Calculated properties

zinc blende SnGe by revTPSS => atomic volume 28.9 Å^3/atom
anatase HfO$_2$, (001) biaxial strain, ε = -0.5% by MACE-MPA-0+D3(BJ) (machine-learned potential) => atomic volume 14.0 Å^3/atom [expt.: unstrained HfO2 (P21/c): volume = 11.53 Å³/atom (diffraction)]
PtFeCo3Ni3 [P4mm] by EAM (force field) => atomic volume 11.3 Å^3/atom
D022 TaAl3 [I4/mmm] by PBE => atomic volume 15.9 Å^3/atom [expt.: volume = 15.75 Å³/atom (293 K, diffraction)]
ZnCd3Se4 [P-43m] by PET-OMat-S (machine-learned potential) => atomic volume 28.2 Å^3/atom
VTi$_2$WO$_8$ [Pmmm], uniaxial [100] strain of -0.5% by PW91 => atomic volume 10.8 Å^3/atom
AlGaSb$_2$ [R3m] by PBE => atomic volume 30.2 Å^3/atom
GeSiO4 [Cmmm], +1.5% biaxial strain in the (001) plane by WC => atomic volume 8.9 Å^3/atom
Cu$_2$Co$_8$TaTi [R3m], uniaxial [0001] strain of -1% by MACE-MPA-0 (machine-learned potential) => atomic volume 12.0 Å^3/atom
SnHfO$_4$ [R$\bar{3}$m] by PBE => atomic volume 11.3 Å^3/atom
Pd$_2$Co$_2$GeSi$_3$ [Pm] by PBEsol => atomic volume 13.2 Å^3/atom
TiTaWN3 [Pm], at 1.5 GPa by rev-vdW-DF2 => atomic volume 10.1 Å^3/atom
wurtzite MgO, uniaxial [11$\bar{2}$0] strain of -0.8% by MACE-MPA-0 (machine-learned potential) => atomic volume 12.1 Å^3/atom [expt.: unstrained MgO (Fm-3m): volume = 9.44 Å³/atom (diffraction)]
PtSrSb [P$\bar{6}$m2], (0001) biaxial strain, ε = +1.5% by PBE => atomic volume 28.0 Å^3/atom
tetragonal Ruddlesden-Popper Hf$_2$Sr$_3$O$_7$, (001) biaxial strain, ε = +0.8% by PBE => atomic volume 15.2 Å^3/atom
VTaS$_5$ [I4mm], at 4 GPa by PBEsol => atomic volume 28.8 Å^3/atom
CsCl-type AlPt by PBEsol => atomic volume 14.3 Å^3/atom
NbCoO$_4$ [Cmmm] by PET-OMat-S (machine-learned potential) => atomic volume 10.7 Å^3/atom [expt.: NbCoO4 (C2/m): volume = 11.76 Å³/atom (diffraction)]
SnPb$_3$Se$_4$ [P4/mmm], uniaxial [110] strain of +0.8% by PBE => atomic volume 29.7 Å^3/atom
KTaO3 [Pm-3m] by PBE => atomic volume 13.1 Å^3/atom [expt.: volume = 12.69 Å³/atom (298 K, diffraction)]
pilsenite (Bi4Te3) [R-3m], -3% biaxial strain in the (0001) plane by GFN1-xTB (tight binding) => atomic volume 30.8 Å^3/atom [expt.: unstrained Bi4Te3 (R-3m): volume = 34.22 Å³/atom (diffraction)]
cubic Na$_3$SbSe$_4$ [I$\bar{4}$3m], (001) biaxial strain, ε = +1% by MACE-MPA-0 (machine-learned potential) => atomic volume 27.6 Å^3/atom [expt.: unstrained Na3SbSe4 (I-43m): volume = 26.38 Å³/atom (diffraction)]
Hg₇SeSTe₅ [Cm, #8] by SCAN => atomic volume 32.1 Å^3/atom
SbNbO$_4$ [P2$_1$/c], initial space group P$\bar{1}$ by PBEsol => atomic volume 13.6 Å^3/atom [expt.: SbNbO4 (Pna21): volume = 13.47 Å³/atom (diffraction)]